Computed values

formula & space group & case & theory & remark & result & expt. \\
\hline
Li4InH4 & I4/m & - & PET-OMat-S (machine-learned potential) & without LO-TO splitting & top optical phonon 1088 cm⁻¹ & - \\
HfSi2Ti & P21/m & [001] axis strained uniaxially by -0.8% & MACE-MPA-0 (machine-learned potential) & - & volume 16.0 Å³ per atom & - \\
C14GeSi & Imm2 & (001)-plane biaxial strain: +1.5% & PBEsol+D3(BJ) & - & theoretical band gap 1.55 eV & - \\
GeN2OSi & P21 & - & LDA & - & volume 12.6 Å³ per atom & - \\
Ta4AlC3 & P63/mmc & +2.4% biaxial strain in the (0001) plane & PBE & - & density of states within about 0.4 eV of the Fermi level 0.302 states/eV per atom & - \\
Cu2O6WZr & R-3 & - & LDA & doubtful: it includes the strain energy of another functional's geometry & energy of formation -2.23 eV per atom & - \\
KHfAsCl2 & P-6m2 & - & r2SCANh & - & theoretical band gap 1.29 eV & - \\
2H-WSSe & P63mc & - & LDA & - & theoretical band gap 0.76 eV & WSSe (P3m1): optical gap 1.84 eV (film, 1 layer, photoluminescence band centre) \\
Nb3Ta3PtAl & R3 & +2.25% biaxial strain in the (0001) plane & r²SCAN & - & lattice constant a 7.482 Å; lattice constant c 8.763 Å; density 12.24 g/cm³; mean distance to the nearest neighbour 2.664 Å; shortest distance from Pt to its first shell of neighbours 2.869 Å; longest distance from Pt to its first shell of neighbours 2.944 Å & - \\
Bi3In5 & I4/mcm & [110] axis strained uniaxially by -1% & LDA & - & volume 26.9 Å³ per atom & - \\
GaPSe4 & I-4 & - & PBE & - & static permittivity 10.1 & - \\
CNbSiV & R3m & fixed TaNbCSi cell & r²SCAN & - & theoretical band gap 0.00 eV & - \\